DFT results

Compound  Space group  Case  Functional  Remark  Result  experimental value
Y3MnAl3Sn2  P-62m  -  MACE-MPA-0 (machine-learned potential)  -  min. optical phonon freq. at Γ (imag. as negative) 93.04 cm-1  -
gallium oxide (Ga₂O₃)  C2/m  -  DFT (PBEsol)  -  conduction-band effective mass 0.23 m0  Ga2O3 (beta, monoclinic, C2/m): electron mass = 0.28 m_e
Mg-Zn-Ga compound MgZnGa  P6₃/mmc  -  PET-OMat-S (machine-learned potential)  -  ΔH_f -0.11 eV/atom  -
cesium sodium lithium antimonide (CsNaLiSb)  P2₁/m  -  PET-MAD-S 1.6+D3(BJ) (machine-learned potential)  -  bulk modulus B_0 12 GPa  -
V-Re-Mo compound V₂Re₂Mo₃  C2/m  -  hybrid DFT (HSE06)  -  calculated electronic band gap 0.00 eV  -
CO₂  P4₂/mnm  external pressure of 1.5 GPa  HSE06+D3  -  calculated electronic band gap 8.40 eV  -
SnO2  I-42d  -  BEEF-vdW  -  C33 15.34 GPa; C44 5.28 GPa; Poisson's ratio (Voigt–Reuss–Hill average) 0.336; longitudinal wave velocity of the polycrystalline aggregate 2.450 km s⁻¹; transverse wave speed c_T in a polycrystalline solid 1.219 km s⁻¹; θ_D from the mean sound velocity 143.9 K  SnO2 (P42/mnm): Poisson's ratio = 0.291 (polycrystal, 293 K), transverse speed of sound = 3.75 km/s (polycrystal, ultrasonic); SnO2 (rutile, P42/mnm): longitudinal speed of sound = 7.14 km/s (polycrystal), Debye temperature = 563 K
HfSn2PtSe8  P2/m  -  r2SCAN+D3(BJ)  -  harmonic mean of the directional hole effective masses 0.483 m0  -
W-Cu-Al compound WCu₂Al₈  C2/m  -  optPBE-vdW  -  average DOS within approximately ±0.4 eV of the Fermi level 0.327 states/eV per atom  -
iron platinum selenide (FePtSe₄)  P2₁/c  -  DFT (r2SCAN)  doubtful  ΔH_f -0.20 eV/atom  -
scandium iron zinc germanide (Sc₂FeZn₄Ge₂)  I4/mmm  magnetic moments reversed on every other (110) plane  DFT (PBEsol)  -  magnetic moment per atom 0.00 Bohr magnetons per atom  -
La-Y-In compound La₃YIn₄  P4/mmm  -  DFT (r2SCAN)  -  cell volume per atom 29.8 Å3/atom  -
CaRh3Ga2  P6/mmm  -  MS1  -  ΔH_f -0.68 eV/atom  -
Sc4FeAl3  P4/mmm  -  DFT (r2SCAN)  -  lattice parameter a 3.238 Å; unit-cell parameter c 13.88 Å; volumetric mass density 3.613 g cm⁻³; mean nearest-neighbour (NN) spacing 2.847 Å; minimum first-shell coordination distance d_min of Al 2.922 Å; longest center-to-vertex distance in the Al coordination polyhedron 3.670 Å  -
In4Sb2Se9  Cm  on the lattice of Bi4Sb2Se9  rev-vdW-DF2  doubtful: the gap is so narrow that the bands may be crossed or inverted  calculated direct band gap 0.548 eV  -
Y-Pd-Al compound YPdAl₅  P4/mmm  -  rVV10  -  bulk modulus B_0 87 GPa  -
L12 PtNi3  Pm-3m  +1.5% uniaxial strain along [110]  DFT (PBEsol)  -  magnetic moment per atom 0.62 Bohr magnetons per atom  unstrained PtNi3 (Cu3Au type, Pm-3m): saturation moment per atom = 0.415 μB (0 K, ordered state)
Co₄Fe₄SiGe₃  Cc  -  HSE12s  -  maximum atom-resolved spin moment 3.301 μ_B  -
Sn₂Ge₃SSe₄  R3m  under biaxial strain of +2.4% in the (101̄0) plane  hybrid DFT (HSE06)  -  unit-cell parameter c 54.06 Å; volumetric mass density 5.301 g cm⁻³; mean nearest-neighbour (NN) spacing 2.662 Å; minimum first-shell coordination distance d_min of Se 2.622 Å; longest center-to-vertex distance in the Se coordination polyhedron 3.171 Å; lattice strain Δd/d_0 of the (101̄0) planes -1.679 %  -
mercury chloride (HgCl₂)  Pnma  under biaxial strain of +4.5% in the (100) plane  r2SCAN+D3(BJ)  -  strain energy 7.395 meV/atom; half-trace of the in-plane stress tensor (compression negative) 0.993 GPa  -
ZnHgCd₂SeTe₃  Pmm2  -  hybrid DFT (HSE06)  -  ΔH_f -0.54 eV/atom  -
indium copper cobalt antimonide (In₃Cu₂Co₂Sb₃)  P3m1  -  PBEsol+DMFT  -  largest screened d-shell local moment in the paramagnetic phase 0.190 μ_B; largest equal-time local magnetic moment of any d shell 1.365 μ_B; quasiparticle mass enhancement factor m*/m_b 1.237  -
Fe-Mn-Pt compound Fe₅MnPt₆  Immm  -  DFT (r2SCAN)  not the ground state  average DOS within approximately ±0.4 eV of the Fermi level 0.564 states/eV per atom; spin polarization ratio near the Fermi energy -50.98 %; maximum atom-resolved spin moment 4.020 μ_B  -
Mg-Sc-Ru compound MgSc₂Ru  P4/mmm  -  DFT (LDA)  -  bulk modulus B_0 78 GPa  -